Task: estimate the vdW-DF-C09 result for fluorite-type SnO2.
Answer: formation enthalpy -1.63 eV/atom
Experimentally, SnO2 (tetragonal, P42/mnm) has a formation enthalpy of -580.7 kJ/mol (298 K).

Task: estimate the DFT-PBE result for a 2D sheet of In4TeSeS2 (uniaxial strain of +1% in the sheet plane, transverse to the shortest primitive vector).
Answer: reciprocal of the direction-averaged inverse hole effective mass 0.283 mₑ, energy difference ΔE with respect to the unstrained lattice 0.297 meV per atom and 2D uniaxial stress σ (positive in tension) 0.452 N/m

Task: estimate the PET-OMAD-S (machine-learned potential) result for YAlO3 (Imma) (uniaxial strain ε = -1.5% along [100]).
Answer: V/N 10.0 Å³/atom
When unstrained YAlO3 (P63/mmc) is measured, the volume is 12.34 Å³/atom (diffraction).

Task: estimate the DFT (LDA) result for rock-salt ScN (Fm-3m) (uniaxial strain ε = -2.4% along [110]).
Answer: V/N 10.7 Å³/atom
As measured, unstrained ScN (Fm-3m) has a volume of 10.94 Å³/atom (diffraction).

Task: estimate the DFT-PBEsol result for SnSiS2Se2 (C2) (+4.5% equibiaxial strain in (001)).
Answer: energy difference ΔE with respect to the unstrained lattice 11.41 meV per atom and ⟨σ_∥⟩ (tension positive) 1.475 GPa

Task: estimate the DFT-PBE result for Al3As2P (P3m1).
Answer: K_0 72 GPa

Task: estimate the HSE03 result for KMoS2 (P-1) (+2% strain along [100], no Poisson relaxation).
Answer: computed lowest direct bandgap 1.220 eV

Task: estimate the DFT-PBE result for C15 YIr2 (+1% equibiaxial strain in (001), other strain components zero).
Answer: average DOS within approximately ±0.2 eV of the Fermi level 0.618 states/eV per atom

Task: estimate the MEAM (force field) result for MnFe2Ni9 (P-3m1).
Answer: V/N 11.3 Å³/atom

Q: What does DFT-PBEsol give for La2O3 (P6/mmm) (+2% biaxial strain in the (0001) plane, other dimensions held)?
A: The mean nearest-neighbor separation is 2.466 angstrom, the minimum first-shell distance around O is 2.466 angstrom and the longest O–neighbour distance in the first coordination sphere is 2.466 angstrom.

Task: estimate the DFT-PBEsol result for In5Al2P2As5 (R3m) (uniaxial strain ε = -1% along [0001]).
Answer: V/N 25.7 Å³/atom

Task: estimate the PET-OMAD-S+D3(BJ) (machine-learned potential) result for WMoSe4 (Pmmn) (uniaxial strain ε = -1.5% along [001]) (remark: without LO-TO splitting).
Answer: highest Γ-point phonon frequency 350 1/cm

Task: estimate the DFT-PBE result for LiAlS2 (Pmmm).
Answer: formation enthalpy -0.90 eV/atom

Task: estimate the PBE+D3(BJ) result for fcc Cu.
Answer: K_0 165 GPa
In experiments on it, the bulk modulus is 142 GPa (fcc).

Q: What does DFT (LDA) give for Ni (Fm-3m) (remark: doubtful: the average over energy may be far from the value at the Fermi level itself, and can even change the other way)?
A: The average DOS within approximately ±0.4 eV of the Fermi level is 2.182 states/eV per atom.

Task: estimate the PBEsol+D3(BJ)+SOC result for CuAu-ordered Ga2PAs.
Answer: electron effective mass m* 0.30 mₑ

Task: estimate the DFT-PBEsol result for Mn2CoNi (Pmmm) (-1% biaxial strain in the (001) plane).
Answer: V/N 10.5 Å³/atom

Task: estimate the DFT-PBEsol result for a 2D sheet of WMoS4 (uniaxial strain of +3.2% parallel to the shortest primitive vector).
Answer: VBM depth below vacuum 5.85 eV

Q: What does DFT-PBEsol give for PdIr2GeSi2 (P4mm) (external pressure of 4 GPa)?
A: The average DOS within approximately ±0.4 eV of the Fermi level is 0.485 states/eV per atom.

Q: What does revPBE give for La2ZnGe3Si3 (Amm2)?
A: The formation enthalpy is -0.33 eV/atom.

Q: What does WC give for Ag2CuAl9 (P4/mmm)?
A: The average DOS within approximately ±0.4 eV of the Fermi level is 0.358 states/eV per atom.

Q: What does AM05 give for GaAlAs2 (P3m1) (-1% equibiaxial strain in (0001))?
A: The computed bandgap is 0.83 eV.

Q: What does DFT-PBEsol give for IrRhAl6 (P-6m2)?
A: The formation enthalpy is -0.50 eV/atom.

Q: What does DFT-PBEsol give for a 2D sheet of Hf2ZrTi2S10?
A: The computed bandgap is 0.53 eV.

Q: What does HSE06@PBE give for Y2PF3 (Cmmm) (external pressure of 6 GPa)?
A: The computed bandgap is 1.75 eV.

Q: What does DFT-r2SCAN give for LiBiI4 (Imma) (+0.5% equibiaxial strain in (001))?
A: The electron effective mass m* is 0.40 mₑ.

Task: estimate the DFT-PBEsol result for Sr2HfPbO6 (Fm-3m) (external pressure of 3 GPa).
Answer: V/N 14.1 Å³/atom

Task: estimate the r2SCAN+D3(BJ) result for litharge (PbO).
Answer: reciprocal of the direction-averaged inverse hole effective mass 2.812 mₑ

Q: What does MACE-MPA-0 (machine-learned potential) give for Sr2AgGaO4 (P4/mmm)?
A: The formation enthalpy is -2.11 eV/atom.

Q: What does DFT-PBE give for zinc-blende GaSb (F-43m)?
A: The K_0 is 45 GPa.
Experimentally, it has a bulk modulus of 56.1 GPa (4-coordinated).

Task: estimate the DFT-PBEsol result for WSSe (P3m1) (remark: doubtful: it includes the strain energy of another functional's geometry).
Answer: formation enthalpy -0.75 eV/atom

Q: What does DFT-PBEsol give for RhCuAl2 (P4/mmm)?
A: The average DOS within approximately ±0.2 eV of the Fermi level is 0.298 states/eV per atom and the mean Fermi speed is 7.092 10⁵ m/s.